GeS, two-dimensional structure, -1.5% uniaxial strain along the shortest lattice vector by PBE -> a-axis length 3.583 angstrom, nearest-neighbor distance averaged over all atoms 2.431 angstrom, geometric thickness (center to center of the outermost atoms) 2.584 angstrom, shortest S–neighbor distance in the first coordination shell 2.431 angstrom, maximum distance from S to its first-shell neighbors 2.445 angstrom, in-plane strain perpendicular to the loading direction 2.082 %
AlBN₂ in P3m1 by rev-vdW-DF2 -> a-axis length 2.793 angstrom, unit cell dimension c 9.415 angstrom, volumetric mass density 3.437 g/cm^3, nearest-neighbor distance averaged over all atoms 1.709 angstrom
Gd₂Au₂Sn in P4/mbm by PBE+U -> a-axis length 8.046 angstrom, unit cell dimension c 3.799 angstrom
Fe₂CoNi in Pmm2 by PBEsol -> a-axis length 3.487 angstrom, b lattice parameter 4.951 angstrom, unit cell dimension c 7.457 angstrom, volumetric mass density 8.874 g/cm^3, nearest-neighbor distance averaged over all atoms 2.467 angstrom, shortest Ni–neighbor distance in the first coordination shell 2.470 angstrom
BaCd₂Se₃ in Cmmm, under 2 GPa pressure by PBEsol -> a-axis length 5.350 angstrom, b lattice parameter 15.67 angstrom, unit cell dimension c 4.097 angstrom, volumetric mass density 5.793 g/cm^3, nearest-neighbor distance averaged over all atoms 2.722 angstrom, d_avg (Se site to first-shell neighbours) 2.646 angstrom
Ni₈In₃Bi in P6̄m2 by PBE -> a-axis length 4.353 angstrom, unit cell dimension c 10.63 angstrom, volumetric mass density 9.737 g/cm^3, nearest-neighbor distance averaged over all atoms 2.543 angstrom
BaAl₂HfO₆ in Imm2 by PBEsol -> a-axis length 5.468 angstrom, b lattice parameter 7.505 angstrom, unit cell dimension c 5.309 angstrom, volumetric mass density 7.101 g/cm^3, nearest-neighbor distance averaged over all atoms 1.989 angstrom
LaRu3Si2 in P6/mmm by PBEsol -> a-axis length 5.609 angstrom, unit cell dimension c 3.593 angstrom, volumetric mass density 8.451 g/cm^3, nearest-neighbor distance averaged over all atoms 2.555 angstrom, shortest Si–neighbor distance in the first coordination shell 2.419 angstrom, maximum distance from Si to its first-shell neighbors 2.419 angstrom; vs observed: a = 5.676, c = 3.558 Å (powder XRD at room temperature)
Cu₂SnBi in P6̄m2 by PBE -> a-axis length 4.313 angstrom, unit cell dimension c 5.157 angstrom, volumetric mass density 9.089 g/cm^3, nearest-neighbor distance averaged over all atoms 2.656 angstrom
AgAsO₃ in C2/c by PBE -> a-axis length 11.46 angstrom, b lattice parameter 11.08 angstrom, unit cell dimension c 5.202 angstrom, volumetric mass density 4.833 g/cm^3, nearest-neighbor distance averaged over all atoms 1.809 angstrom, β (conventional cell) 106.4 degrees
Al₂InGa₃As₆ in P31m, +0.8% (0001) biaxial strain by PBEsol -> a-axis length 7.054 angstrom, unit cell dimension c 6.637 angstrom, volumetric mass density 4.804 g/cm^3, nearest-neighbor distance averaged over all atoms 2.471 angstrom, shortest As–neighbor distance in the first coordination shell 2.444 angstrom, maximum distance from As to its first-shell neighbors 2.629 angstrom
Al₃PAs₂ in P3m1, +0.5% (0001) biaxial strain by PBEsol -> a-axis length 3.986 angstrom, unit cell dimension c 9.692 angstrom, volumetric mass density 3.259 g/cm^3, nearest-neighbor distance averaged over all atoms 2.418 angstrom, shortest P–neighbor distance in the first coordination shell 2.373 angstrom, maximum distance from P to its first-shell neighbors 2.415 angstrom
Ga3AsSb2 in I-4m2, +1.5% biaxial strain in the (001) plane by LDA -> a-axis length 4.251 angstrom, unit cell dimension c 17.40 angstrom, volumetric mass density 5.573 g/cm^3, nearest-neighbor distance averaged over all atoms 2.556 angstrom, shortest As–neighbor distance in the first coordination shell 2.504 angstrom, maximum distance from As to its first-shell neighbors 2.504 angstrom
wurtzite SiC by PBE -> a-axis length 3.090 angstrom, unit cell dimension c 5.071 angstrom, volumetric mass density 3.176 g/cm^3, nearest-neighbor distance averaged over all atoms 1.892 angstrom, shortest C–neighbor distance in the first coordination shell 1.892 angstrom, maximum distance from C to its first-shell neighbors 1.906 angstrom; vs observed: a = 3.08 Å (2H, approximate value), density 3.2 g/cm³ (2H wurtzite, single crystal, X-ray density, X-ray diffraction)
ordered CuIn₀.₅Ga₀.₅Se₂ in I4̄, uniaxially strained by +1.5% along [001] by PBEsol -> a-axis length 5.641 angstrom, unit cell dimension c 11.55 angstrom, volumetric mass density 5.671 g/cm^3, nearest-neighbor distance averaged over all atoms 2.429 angstrom, shortest In–neighbor distance in the first coordination shell 2.607 angstrom, maximum distance from In to its first-shell neighbors 2.607 angstrom
ordered Al₀.₅Ga₀.₅As in Pmn2₁ by PBEsol -> a-axis length 4.014 angstrom, b lattice parameter 6.941 angstrom, unit cell dimension c 6.600 angstrom, volumetric mass density 4.453 g/cm^3, nearest-neighbor distance averaged over all atoms 2.458 angstrom, minimum nearest-neighbour distance for Ga 2.463 angstrom
Sr₂HfRuO₆ in I4/m by PBEsol -> a-axis length 5.623 angstrom, unit cell dimension c 8.055 angstrom, volumetric mass density 7.183 g/cm^3, nearest-neighbor distance averaged over all atoms 2.108 angstrom, shortest Hf–neighbor distance in the first coordination shell 2.055 angstrom, maximum distance from Hf to its first-shell neighbors 2.057 angstrom
ordered In₀.₅Ga₀.₅Se, two-dimensional structure by PBEsol -> a-axis length 3.861 angstrom, nearest-neighbor distance averaged over all atoms 2.554 angstrom, geometric thickness (center to center of the outermost atoms) 5.095 angstrom
InGa₆Sb₇ in R3m, uniaxially strained by +1% along [112̄0] by PBE -> a-axis length 4.442 angstrom, unit cell dimension c 75.92 angstrom, volumetric mass density 5.287 g/cm^3, nearest-neighbor distance averaged over all atoms 2.702 angstrom, shortest Ga–neighbor distance in the first coordination shell 2.687 angstrom, maximum distance from Ga to its first-shell neighbors 2.718 angstrom
Au₂Ag₃In₃ in Pmm2, uniaxially strained by -1.5% along [100] by PBEsol -> a-axis length 3.098 angstrom, b lattice parameter 9.448 angstrom, unit cell dimension c 5.097 angstrom, volumetric mass density 11.82 g/cm^3, nearest-neighbor distance averaged over all atoms 2.889 angstrom, shortest In–neighbor distance in the first coordination shell 2.871 angstrom
Ru₂CoNi in P2/m by PBEsol -> a-axis length 2.541 angstrom, b lattice parameter 4.221 angstrom, unit cell dimension c 4.615 angstrom, volumetric mass density 10.78 g/cm^3, nearest-neighbor distance averaged over all atoms 2.488 angstrom, β (conventional cell) 95.56 degrees
HfSn₃S₈ in R3̄m by PBE -> a-axis length 7.464 angstrom, unit cell dimension c 18.10 angstrom, volumetric mass density 4.512 g/cm^3, nearest-neighbor distance averaged over all atoms 2.585 angstrom
LiV₄Cd₃O₁₂ in R3̄ by PBE+U -> a-axis length 10.74 angstrom, unit cell dimension c 6.641 angstrom
SrSnTi₂Se₆ in P4/mmm, under 3 GPa pressure by PBE -> a-axis length 4.935 angstrom, unit cell dimension c 9.866 angstrom, volumetric mass density 5.362 g/cm^3, nearest-neighbor distance averaged over all atoms 2.667 angstrom, shortest Sr–neighbor distance in the first coordination shell 3.490 angstrom, maximum distance from Sr to its first-shell neighbors 3.534 angstrom
Ti₇C₃N₄ in I4mm, under 1.5 GPa pressure by PBEsol -> a-axis length 2.994 angstrom, unit cell dimension c 29.69 angstrom, volumetric mass density 5.332 g/cm^3, nearest-neighbor distance averaged over all atoms 2.106 angstrom, shortest N–neighbor distance in the first coordination shell 2.089 angstrom, maximum distance from N to its first-shell neighbors 2.139 angstrom
AlB₅N₆ in P31m by PBE -> a-axis length 4.615 angstrom, unit cell dimension c 4.328 angstrom, volumetric mass density 3.434 g/cm^3, nearest-neighbor distance averaged over all atoms 1.596 angstrom
Li₇NbO₆ in R3, -1% (0001) biaxial strain by PBEsol -> a-axis length 5.465 angstrom, unit cell dimension c 14.64 angstrom, volumetric mass density 3.124 g/cm^3, nearest-neighbor distance averaged over all atoms 1.904 angstrom, shortest Nb–neighbor distance in the first coordination shell 1.982 angstrom, maximum distance from Nb to its first-shell neighbors 2.025 angstrom
InGa₂N₂Sb in Imm2, -2% (001) biaxial strain by PBEsol -> a-axis length 3.122 angstrom, b lattice parameter 11.93 angstrom, unit cell dimension c 5.346 angstrom, volumetric mass density 6.741 g/cm^3, nearest-neighbor distance averaged over all atoms 2.139 angstrom, shortest Ga–neighbor distance in the first coordination shell 1.911 angstrom
MnFe₃B₄ in Pm, +2% (001) biaxial strain by PBEsol -> a-axis length 4.084 angstrom, b lattice parameter 3.011 angstrom, unit cell dimension c 5.228 angstrom, volumetric mass density 6.863 g/cm^3, nearest-neighbor distance averaged over all atoms 1.971 angstrom, shortest Fe–neighbor distance in the first coordination shell 2.113 angstrom
Hf₂TiN₃ in I4/mmm by PBE -> a-axis length 3.151 angstrom, unit cell dimension c 13.44 angstrom, volumetric mass density 11.12 g/cm^3, nearest-neighbor distance averaged over all atoms 2.186 angstrom
Ta₂WMo₂ in Fmmm, uniaxially strained by +1.6% along [001] by PBEsol -> a-axis length 3.175 angstrom, b lattice parameter 4.521 angstrom, unit cell dimension c 22.72 angstrom, volumetric mass density 15.02 g/cm^3, nearest-neighbor distance averaged over all atoms 2.733 angstrom, shortest Mo–neighbor distance in the first coordination shell 2.690 angstrom
BaLu₂Co₂O₇ in C2/m by PBE+U -> a-axis length 5.520 angstrom, b lattice parameter 19.35 angstrom, unit cell dimension c 5.431 angstrom, β (conventional cell) 90.10 degrees